ScAu (Pm-3m) | revPBE+D3 | ΔHf -0.83 eV/atom [lab value: formation enthalpy = -152 kJ/mol, or -0.789 eV/atom]
LiGdF4 (I41/a) | r²SCAN+D3 | incompressibility 86 GPa [lab value: bulk modulus = 76 GPa (Birch-Murnaghan fit)]